Within SCAN, ZrGeSi2O8 [P3m1] is found to have a harmonic average of the effective mass of holes over crystal directions of 2.032 m₀. NbHf2IrO8 [Cmm2] was studied in MACE-MPA-0 (machine-learned potential), where its modulus of rigidity (Hill average) equals 77.32 GPa, its isotropic Young's modulus in the Voigt–Reuss–Hill (VRH) scheme equals 207.1 GPa, its Poisson's ratio (Voigt–Reuss–Hill average) equals 0.339, its polycrystalline longitudinal sound velocity equals 6.056 km s⁻¹, its polycrystalline transverse sound velocity equals 2.989 km s⁻¹ and its θD^el equals 432.6 K. Measurements on CuCr2Se4 (Fd-3m) find a saturation moment per atom of 0.68 μB (5 K, magnetometry). Within DFT (PBE), CuCr2Se4 [Fd-3m] is found to have a net magnetic moment μ of 0.7 Bohr magnetons per atom. Within DFT-LDA, ScAl3N4 [Cm] is found to have a calculated smallest direct gap of 3.976 eV. SnPt3SSe7 [P3m1] (+0.8% biaxial strain in the (0001) plane) was studied in PBE+D3(BJ), where its average volume per atom equals 21 Å^3/atom. Within GFN1-xTB (tight binding), Ga5P2As2Sb [Cm] (+2% biaxial strain parallel to (001), zero out-of-plane strain) is found to have an E_strain of 8.130 meV/atom and a direction-averaged in-plane stress σip (positive for tension) of 2.563 GPa. Within MACE-MPA-0 (machine-learned potential), NbHf3O8 [I-42m] (-1.5% uniaxial deformation along [001]) is found to have an E_strain of 2.374 meV/atom and a uniaxial tensile stress (negative in compression) of -4.651 GPa. Within HSE06@PBE, a sheet of Sb2SeTe2 is found to have a calculated smallest direct gap of 1.257 eV. Within rSCAN, CdFe5O8 [F-43m] (remark: doubtful: it includes the strain energy of another functional's geometry) is found to have a formation energy from the elements of -1.5 eV/atom. Within DFT (PBE), TaPb2RuO6 [Fm-3m] is found to have a DOS within ~0.2 eV of EF of 0.337 states/eV per atom, a spin polarization near the Fermi level of -80.71 % and a highest spin magnetic moment among all atomic sites of 0.759 μ_B. In the lab, Si3N4 (amorphous) shows an electron mass of 0.5 m_e (film, approximate value). α-Si3N4 [P31c] (+0.8% biaxial strain in the (10-10) plane) was studied in GFN1-xTB (tight binding), where its electron band mass equals 0.91 m₀. Within DFT-LDA, a nanosheet of VTiP2S6 (-1.6% in-plane biaxial strain) is found to have a vacuum work function of 4.5 eV.